First-principles data

Calculations on CrSCl (Pmmn, orthorhombic) (start: r²SCAN) with spin-polarised G0W0@r²SCAN yield a lowest empty d level relative to the conduction band minimum (G0W0 on top of r²SCAN) of 0.00 eV.
With r²SCAN, we obtain for CsBiF6 (F-43m, cubic) a magnetization M of 0.0 μ_B/atom.
Calculations on Ac2CoMnO6 (C2/m) (transition: Curie) with r²SCAN+U fit to orders, mean field yield a Curie temperature TC in the mean-field approximation (energy-mapping method) of 498 K.
Calculations on Bi2MnFeO6 (Cm, monoclinic) with r²SCAN+U+rVV10 yield a formation energy per atom of -1.6 eV per atom.
Calculations on MgSe (P4_2/mnm, tetragonal) with HSE yield a calculated VBM–CBM gap of 3.6 eV. In experiments on MgSe (zinc blende, F-43m), the band gap is 4.05 eV (300 K).
With r²SCAN, we obtain for HfZn3Ga2 (P4/mmm, tetragonal) a formation energy per atom of -0.3 eV per atom.
With r²SCAN, we obtain for ZnBe2N2 (P-3m1, trigonal) a magnetization M of 0.0 μ_B/atom.
With GGA-PBEsol, we obtain for Ba3(BO3)2 (C2/c, monoclinic) an average volume per atom of 16 A^3/atom.
With r²SCAN+U linear response, we obtain for cubic perovskite KNiF3 (transition: Néel) a molecular-field Néel point from a linear-response calculation of 273 K, a paramagnetic Curie temperature θp from linear-response theory of -282 K, a linear-response magnon bandwidth W of 73 meV and a magnon velocity from linear response of 25.8 km s⁻¹. Experiment gives it a Curie-Weiss temperature of -851 K (fit above 650 K).
With r²SCAN, we obtain for MgSi(OH)6 (P1, triclinic) a magnetization M of 0.0 μ_B/atom.
Calculations on Cs2NiSb2 (Imma, orthorhombic) with r²SCAN yield a formation energy per atom of -0.4 eV per atom.
With HSE06+D3, we obtain for BI3 (P63/mmc) an average volume per atom of 47 A^3/atom. In the lab, BI3 (P63/m) shows a volume of 38.48 Å³/atom (diffraction).
With GGA-PBE, we obtain for Ni4CuB4 (Immm, orthorhombic) a formation energy per atom of -0.2 eV per atom.
With r²SCAN, we obtain for K2ReF6 (Fm-3m, cubic) a mass density of 4.32 g/cc, a ΔE vs. competing phases of 41 meV atom⁻¹ and an E_coh of 4.35 eV per atom.
Calculations on SrMnGeSi (I-4m2) with r²SCAN yield a formation energy per atom of -0.5 eV per atom.
With r²SCAN+rVV10, we obtain for ScSi2O5(OH) (P-1, triclinic) a formation energy per atom of -3.0 eV per atom.